Calculated properties

Compound, Space group, System, Method, Remark, Result, measured
AlB2P2As, P3m1, -, GW (G0W0 from PBE), -, calculated electronic band gap 1.23 eV, -
zirconium titanium oxide (ZrTiO4), Cmmm, strained +3% in shear between [100] and [010], PBEsol, without LO-TO splitting, highest phonon wavenumber at q = 0 (without LO–TO splitting) 783 1/cm, "unstrained ZrTiO4 (zirconium titanate, Zr/Ti disordered, Pbcn): highest zone-centre phonon = 790 cm⁻¹ (powder, Raman spectroscopy)"
edgarbaileyite (Hg6Si2O7), -, uniaxial strain ∥ [100]: +1.6%, LDA, -, harmonic average of the effective mass of holes over crystal directions 0.721 m_e, -
Nb2W3 intermetallic, Fmmm, (001)-plane biaxial strain: -1.5%, PBEsol, -, calculated electronic band gap 0.00 eV, -
tin germanide (Sn3Ge5), Pm, pressurized to 0.5 GPa, GFN1-xTB (tight binding), -, mean atomic volume 27.0 Å³ per atom, -
scandium gallium aluminum oxide (Sc2GaAlO6), R3, -, MACE-MPA-0 (machine-learned potential), -, Voigt–Reuss–Hill shear modulus 87.39 GPa; aggregate Young's modulus Y (VRH) 224.7 GPa; C11 336.1 GPa; C12 156.0 GPa; C13 97.04 GPa; C33 240.9 GPa, -
TiZrPbSrO6, Pmm2, -, MACE-MPA-0 (machine-learned potential), -, mean atomic volume 14.0 Å³ per atom, -
cadmium mercury zinc sulfide (CdHgZn2S4), P3m1, -, SevenNet-l3i5+D3(BJ) (machine-learned potential), -, frequency of the lowest Γ-point optical mode (negative values denote imaginary frequencies) 29.04 1/cm, -
indium gallium antimonide (InGaSb2), P3m1, uniaxial strain ∥ [11-20]: +1%, PBEsol, -, frequency of the lowest Γ-point optical mode (negative values denote imaginary frequencies) 29.85 1/cm, -
GaInNAs, R3m, -, PBE, -, mean atomic volume 19.8 Å³ per atom, -
molybdenum tin telluride (MoSnTe4), P3m1, -, rev-vdW-DF2, -, average DOS within approximately ±0.2 eV of the Fermi level 0.692 states/eV per atom; Voigt–Reuss–Hill shear modulus 8.81 GPa; aggregate Young's modulus Y (VRH) 23.85 GPa; C11 43.39 GPa; C12 17.54 GPa; C13 22.77 GPa, -
barium strontium titanium oxide (BaSrTi2O6), I4mm, uniaxial strain ∥ [100]: +2%, PBEsol, -, mean atomic volume 12.4 Å³ per atom, -